W₃AlC₂ (P6₃/mmc), In incorporated on the Al sublattice, 25% In / DFT-LDA / lattice constant a: 3.042 Å / lattice constant c: 18.50 Å / mean distance from the doped site to its 12 nearest neighbours: 2.997 Å / change in volume per atom: 1.392 %
PbAl2S4 (Cccm) / DFT (PBEsol) / lattice constant a: 5.919 Å / lattice constant b: 10.29 Å / lattice constant c: 10.35 Å
SnSi₂ (Cm), In incorporated on the Sn sublattice (site 3 of 4), 1 in 12 / DFT (PBEsol) / lattice constant a: 15.20 Å / lattice constant b: 4.048 Å / lattice constant c: 9.840 Å / mean distance from the doped site to its 4 nearest neighbours: 2.599 Å / change in volume per atom: -0.177 %
WTeO₆ (R3̄), Ta incorporated on the Te sublattice, under +1% of biaxial strain in the (0001) plane (on the ordered crystal's own axes), 1 in 4 / DFT (PBE) / lattice constant a: 5.223 Å / lattice constant c: 13.35 Å / mean distance from the doped site to its 6 nearest neighbours: 1.969 Å / change in volume per atom: 1.273 %
NaTaO₃ (R3̄c) / r2SCAN meta-GGA / lattice constant a: 5.492 Å / lattice constant c: 13.59 Å / density: 7.070 g/cm³ / mean distance to the nearest neighbour: 2.062 Å / mean distance from Na to its 3 nearest neighbours: 2.380 Å [measured: NaTaO3 (Pnma): density 7.127 g/cm³ (single crystal)]
Pt₂Pd₂GeSi₃ (Pm), Au incorporated on the Pt sublattice (next to 3 Ge, 4 Pd and 3 Si), 25% Au / r2SCAN meta-GGA / lattice constant a: 5.684 Å / lattice constant b: 3.590 Å / lattice constant c: 12.20 Å / mean distance from the doped site to its 10 nearest neighbours: 2.757 Å / change in volume per atom: 1.723 %
PdNiGe (P4/nmm) / DFT (PBE) / lattice constant a: 3.637 Å / lattice constant c: 6.297 Å / density: 9.477 g/cm³ / mean distance to the nearest neighbour: 2.419 Å / shortest distance between two atoms: 2.386 Å [measured: a = 3.595, c = 6.272 Å (PbFCl type, X-ray diffraction), density 9.74 g/cm³ (PbFCl type, X-ray density, X-ray diffraction)]
ThFe₃ (R3̄m) / DFT (PBEsol) / lattice constant a: 5.041 Å / lattice constant c: 24.62 Å / density: 11.02 g/cm³ / mean distance to the nearest neighbour: 2.582 Å / mean distance from Th to its 16 nearest neighbours: 3.065 Å [measured: a = 5.181, c = 25.2 Å (diffraction)]
β-LuBO₃ / DFT (PBE) / lattice constant a: 4.921 Å / lattice constant c: 16.20 Å / density: 6.853 g/cm³ / mean distance to the nearest neighbour: 1.558 Å / mean distance from Lu to its 6 nearest neighbours: 2.234 Å [measured: a = 4.914, c = 16.21 Å (powder diffraction); LuBO3 (phase not stated): density 6.9 g/cm³]
Pb5S4Se (Immm), P substituting for S (site 2 of 2), 25% P / r2SCAN meta-GGA / lattice constant a: 4.213 Å / lattice constant b: 5.936 Å / lattice constant c: 21.33 Å / mean distance from the doped site to its 6 nearest neighbours: 2.925 Å / change in volume per atom: -2.037 %
CoNi₂Si₆ (P3̄m1), Al incorporated on the Si sublattice (next to 3 Co, 1 Ni and 6 Si), 1 in 24 / DFT (PBEsol) / lattice constant a: 3.790 Å / lattice constant c: 9.262 Å / mean distance from the doped site to its 10 nearest neighbours: 2.538 Å / change in volume per atom: 0.602 %
SrHg (Pm3̄m), In incorporated on the Hg sublattice, 1 in 16 / r2SCAN meta-GGA / lattice constant a: 3.973 Å / mean distance from the doped site to its 8 nearest neighbours: 3.472 Å / change in volume per atom: 0.538 %
RuCuAl₁₂ (Amm2), Cd incorporated on the Al sublattice (next to 9 Al and 2 Ru), 1 in 48 / r2SCAN meta-GGA (remark: doubtful: the k-mesh, or the interpolation on it, may be too coarse) / lattice constant a: 8.731 Å / lattice constant b: 7.502 Å / lattice constant c: 6.687 Å
PdPtGe (P1), Bi substituting for Ge (site 1 of 3), 1 in 9 / r2SCAN meta-GGA / lattice constant a: 3.628 Å / lattice constant b: 6.691 Å / lattice constant c: 6.721 Å / mean distance from the doped site to its 9 nearest neighbours: 2.804 Å / change in volume per atom: 2.749 %
Na3As-type Rb₃Sb, Se incorporated on the Sb sublattice, 1 in 6 / DFT (PBEsol) / lattice constant a: 6.264 Å / lattice constant c: 11.14 Å / mean distance from the doped site to its 11 nearest neighbours: 3.908 Å / change in volume per atom: -0.679 %
CsCl-type LiHg (Pm3̄m), Pb incorporated on the Hg sublattice, 1 in 16 / r2SCAN meta-GGA / lattice constant a: 3.313 Å / mean distance from the doped site to its 8 nearest neighbours: 2.911 Å / change in volume per atom: 1.869 %
W₂MoSi₆ (C2/m), Bi incorporated on the Si sublattice (next to 2 Mo, 5 Si and 3 W), 1 in 30 / r2SCAN meta-GGA / lattice constant a: 8.504 Å / lattice constant b: 3.232 Å / lattice constant c: 9.702 Å / mean distance from the doped site to its 10 nearest neighbours: 2.742 Å / change in volume per atom: 2.270 %
TiO₂ (C222₁), H incorporated on the O sublattice (site 3 of 3), 1 in 24 / DFT (PBE) / lattice constant a: 5.962 Å / lattice constant b: 10.22 Å / lattice constant c: 9.702 Å / mean distance from the doped site to its 2 nearest neighbours: 1.824 Å / change in volume per atom: -0.004 %
Sn₂S₃Se (P3m1), Ti incorporated on the Sn sublattice (next to 6 S), under +1% of biaxial strain in the (0001) plane, 1 in 8 / PBE+D3(BJ) / lattice constant a: 3.746 Å / lattice constant c: 11.52 Å / mean distance from the doped site to its 6 nearest neighbours: 2.511 Å / change in volume per atom: -1.089 %
1T-TaS₂ (P3̄m1) / r2SCAN+D3(BJ) / lattice constant a: 3.362 Å / lattice constant c: 5.926 Å / density: 7.015 g/cm³ / mean distance to the nearest neighbour: 2.464 Å / mean spacing of the layers: 5.926 Å [measured: a = 3.365, c = 5.897 Å (1T, subcell of a superstructure), density 7.16 g/cm³ (1s, x-ray)]
cubic K₂SiF₆ / r2SCAN meta-GGA / lattice constant a: 8.036 Å [measured: a = 8.13 Å (powder, Debye-Scherrer X-ray diffraction)]
Ga₅P₄As (Cm) / DFT-LDA / lattice constant a: 6.660 Å / lattice constant b: 3.845 Å / lattice constant c: 15.86 Å
SnGe (P3m1), Bi substituting for Sn (site 3 of 4), 6.25% Bi / DFT (PBEsol) / lattice constant a: 4.341 Å / lattice constant c: 14.23 Å / mean distance from the doped site to its 4 nearest neighbours: 2.823 Å / change in volume per atom: 1.209 %
tetragonal WO₃ (P4/ncc), Nb incorporated on the W sublattice, 1 in 8 / DFT (PBEsol) / lattice constant a: 5.339 Å / lattice constant c: 7.882 Å / mean distance from the doped site to its 5 nearest neighbours: 1.923 Å / change in volume per atom: 3.608 %